PET-OMat-S (machine-learned potential) predicts that Sn2Si4CGe5 (P3m1) has a ΔHf of 0.34 eV atom⁻¹.

DFT (r2SCAN) gives Zr3Mn3Bi2 (R32) (in the Zr3Mo3Bi2 lattice) a magnetic moment of 0.95 μ_B/atom.

rev-vdW-DF2 gives In3Ag5O4 (Cm) an avg. NN distance at the Ag site (2 neighbors) of 2.086 Å.

DFT (PBEsol) predicts that cubic RbPbI3 (in the CsPbI3 lattice) has an average electron effective mass of 0.17 m_e.

WC predicts that a sheet of Cd2SSe (remark: without LO-TO splitting) has a top zone-centre optical mode of 231 1/cm.

DFT (PBEsol) predicts that ordered Ta0.5Nb0.5C (P4/mmm) (+0.75% strain applied along the [110] axis) has a mean density of states in a window of roughly ±0.2 eV centred on EF of 0.331 states/eV per atom, an average vF of 8.686 10⁵ m/s, an energy difference ΔE with respect to the unstrained lattice of 1.039 meV per atom and a uniaxial stress (tension positive) of 4.367 GPa.

DFT (PBEsol) predicts that rhombohedral KNbO3 (R3m) (-1% strain applied along the [11-20] axis) has an average electron effective mass of 0.51 m_e.

DFT (PBE) predicts that TlSr2AsCl2 (P-6m2) has a ΔHf of -1.40 eV atom⁻¹.

DFT (PBE) predicts that cubic Laves phase CaPd2 has a mean density of states in a window of roughly ±0.2 eV centred on EF of 0.570 states/eV per atom.

PET-OMat-S (machine-learned potential) gives Cd4Hg2SSe5 (P3m1) a B0 of 45 GPa.

When SrPbO3 (Pnma) is measured, the volume is 14.54 Å³/atom (diffraction). DFT (PBEsol) predicts that SrPbO3 (Pm-3m) has a volume of 15.1 Å³ per atom.

Experiment gives MgAl2H8 (P-3m1) a formation enthalpy of -23.1 kcal/mol. rev-vdW-DF2 predicts that MgAl2H8 (P-3m1) has a ΔHf of -0.07 eV atom⁻¹.

DFT (PBEsol) gives SrFePt (Imma) (+2.4% strain applied along the [100] axis) a computed energy gap of 0.00 eV.

r2SCAN+D3(BJ) predicts that GeSi2C3 (P3m1) has a ΔHf of -0.13 eV atom⁻¹.

In experiments on SiC (phase not stated), the hole mass is 1 m_e. WC gives 15R-SiC (R3m) a direction-averaged hole mass mh (harmonic mean) of 0.619 m_e.

DFT (PBE) predicts that ScAlN2 (Cm) (-0.5% biaxial strain in the (010) plane) has a computed energy gap of 3.21 eV.

HSE06@PBE gives Ga4AsP3 (P-43m) (-2.4% uniaxial strain along [110]) a computed minimum vertical band gap of 1.768 eV.

DFT (LDA) predicts that wurtzite InN (+0.8% equibiaxial strain in (0001)) has a relative change in the (0001) interplanar spacing of -0.635 %.

DFT (r2SCAN) gives Y2CuGa8 (P4/mmm) (-0.5% uniaxial strain along [100]) a computed energy gap of 0.00 eV.

HSE06@PBE gives ordered AlAs0.5Sb0.5 (R3m) (-4.5% strain applied along the [0001] axis) a computed energy gap of 0.93 eV.

DFT (PBEsol) gives V2TaMoC4 (C2/m) a volume of 9.7 Å³ per atom.

In the lab, MgCo6P4 (P-6m2) shows a volume of 11.62 Å³/atom (diffraction). DFT (PBE) gives MgCo6P4 (P-6m2) a volume of 11.4 Å³ per atom.

PBE+U predicts that MgCu2CrF7 (Imma) has a ΔHf of -2.55 eV atom⁻¹.

DFT (r2SCAN) predicts that Al3InGa2N6 (P3m1) has a ΔHf of -0.98 eV atom⁻¹.